{"compound": "gallium aluminum indium nitride Ga4AlInN6", "space_group": "Cmmm, No. 65", "system": "[001] axis strained uniaxially by +0.8%", "method": "evGW0@r²SCAN", "computed smallest direct gap [eV]": 2.544}
{"compound": "cadmium mercury sulfide Cd2HgS3", "space_group": "Imm2, No. 44", "method": "GAM", "computed smallest direct gap [eV]": 0.755}
{"compound": "Ge5C3", "space_group": "P-43m, No. 215", "method": "LDA", "bulk modulus [GPa]": 142}
{"compound": "alpha-MoB2", "space_group": "P6/mmm", "method": "N12-SX", "computed band gap [eV]": 0.00, "observed": "band gap 0 eV (hexagonal, metallic, no gap)"}
{"compound": "coesite (SiO2)", "space_group": "C2/c", "system": "+2% biaxial strain in the (100) plane, other dimensions held", "method": "Vashishta (force field)", "energy relative to the unstrained cell [meV/atom]": 2.764, "mean in-plane stress, positive in tension [GPa]": 1.795}
{"compound": "GaInPAs", "space_group": "Cm, No. 8", "method": "r²SCAN+D3(BJ)", "computed smallest direct gap [eV]": 0.542}
{"compound": "germanium(IV) sulfide", "space_group": "P41212, No. 92", "method": "PBEsol", "volume [Å³ per atom]": 23.0, "observed": "GeS2 (I-42d): volume 22.88 Å³/atom (diffraction)"}
{"compound": "Al2Ga6P5Sb3", "space_group": "R3m, No. 160", "method": "PET-OMAD-S (machine-learned potential)", "elastic constant C44 [GPa]": 31.17, "Poisson's ratio (Hill average)": 0.279, "Vickers hardness (empirical estimate) [GPa]": 5.076, "longitudinal speed of sound in a polycrystal [km/s]": 4.969, "transverse speed of sound in a polycrystal [km/s]": 2.750, "elastic Debye temperature [K]": 319.9}